According to PET-OMat-S (machine-learned potential), Br6GeK2 (P21/c) has an elastic Debye temperature of 107.0 K.
At the DFT-PBEsol level, TiW (Cmmm) (+2.4% shear, axes [010] and [100]) shows a mean distance to the nearest neighbour of 2.712 Å, a shortest distance from W to its first shell of neighbours of 2.712 Å and a longest distance from W to its first shell of neighbours of 2.777 Å.
At the DFT-PBE level, AlBN2 (R3m) (biaxially strained by -0.5% in the (0001) plane) shows a lattice constant a of 2.852 Å, a lattice constant c of 14.09 Å, a density of 3.305 g/cm³, a mean distance to the nearest neighbour of 1.647 Å, a shortest distance from Al to its first shell of neighbours of 1.809 Å and a longest distance from Al to its first shell of neighbours of 1.888 Å.
According to DFT-PBE, a sheet of GeSb2Se4 (+2% uniaxial strain in its plane, at right angles to a shortest lattice vector, other dimensions held) (remark: doubtful) has a work function of 4.91 eV.
At the DFT (LDA) level, SnGe3Se8 (P-4) (remark: doubtful: it relaxed to a cell whose proportions differ from the given one's by over 8%) shows a volume of 25.7 Å³/atom.
At the MACE-MPA-0 (machine-learned potential) level, Pb2ZrNbO6 (R3m) (remark: without LO-TO splitting) shows a highest zone-center phonon of 628 cm-1.
At the GFN1-xTB (tight binding) level, hexagonal diamond Sn (P63/mmc) shows a volume of 34.5 Å³/atom. Experiment gives Sn (I41/amd) a volume of 27.06 Å³/atom (298 K, diffraction).
According to PET-OMAD-S (machine-learned potential), ordered InP0.5As0.5 (P-4m2) (biaxially strained by +1% in the (110) plane) has a lowest optical phonon at the zone centre (negative if imaginary) of 58.30 cm⁻¹.
At the DFT-PBEsol level, AlAs2Ga3N2 (Cmm2) (biaxially strained by -1% in the (001) plane) shows a lattice constant a of 7.042 Å, a lattice constant b of 7.117 Å, a lattice constant c of 5.135 Å, a density of 5.342 g/cm³, a mean distance to the nearest neighbour of 2.094 Å and a shortest distance from Ga to its first shell of neighbours of 2.054 Å.
At the r²SCAN+D3(BJ) level, As2Ga3P (Imm2) shows a shear modulus (Hill average) of 52.02 GPa, a Young's modulus (Hill average) of 128.6 GPa, a Poisson's ratio (Hill average) of 0.236, a Vickers hardness (empirical estimate) of 7.855 GPa and a longitudinal speed of sound in a polycrystal of 5.484 km/s.
According to DFT-PBE, CaCl6PbSn (P312) has an electron effective mass of 0.63 m_e.
At the DFT-PBE level, Co8Nb3Ti (P-4m2) (remark: doubtful: it includes the strain energy of another functional's geometry) shows a formation energy of -0.12 eV/atom.